Simulation summary

With DFT (LDA), we obtain for In₃PAsSb (Imm2, No. 44) a volume of 28.3 Å³/atom. With DFT (PBE), we obtain for InSc₂N₃ (I4/mmm, No. 139) a volume of 12.0 Å³/atom. With DFT (LDA), we obtain for YDy (P6̄m2, No. 187) (+1.6% uniaxial strain along [0001]) a volume of 29.1 Å³/atom. With PET-OMat-S (machine-learned potential), we obtain for GaInY₂Se₆ (P6̄m2, No. 187) (at 6 GPa) a volume of 25.7 Å³/atom. With DFT (PBE), we obtain for caesium dihydrogen arsenate (P2₁/m, No. 11) a volume of 16.8 Å³/atom. When CsH2AsO4 (Fdd2) is measured, the volume is 15.72 Å³/atom (diffraction). With DFT (LDA), we obtain for AlAg (P6̄m2, No. 187) (-1.6% biaxial strain in the (0001) plane) a volume of 15.5 Å³/atom. When unstrained AlAg (R-3m) is measured, the volume is 17.18 Å³/atom (diffraction). Calculations on GeSc2Se2Te2 (I-4m2) (-1.6% biaxial strain in the (001) plane) with PET-OMat-S (machine-learned potential) yield a volume of 26.2 Å³/atom. With DFT (LDA), we obtain for KAgBrI (R3m) a volume of 29.3 Å³/atom. Calculations on NiAs-type niobium(II) sulfide with GFN1-xTB (tight binding) (remark: doubtful: it relaxed to a cell whose proportions differ from the given one's by over 8%) yield a volume of 16.4 Å³/atom. Measurements on it find a volume of 15.42 Å³/atom (diffraction). Calculations on ordered Ga₀.₅Al₀.₅N (C2/m, No. 12) with PET-MAD-S 1.6 (machine-learned potential) yield a volume of 8.8 Å³/atom. Calculations on ZnNaCO₃F (P6̄m2, No. 187) (at 2 GPa) with vdW-DF-cx yield a volume of 11.1 Å³/atom. Calculations on In6Se7 (P21/m) (at 2 GPa) with DFT (PBEsol) yield a volume of 24.1 Å³/atom. In experiments on In6Se7 (P21) at ambient pressure, the volume is 25.55 Å³/atom (diffraction).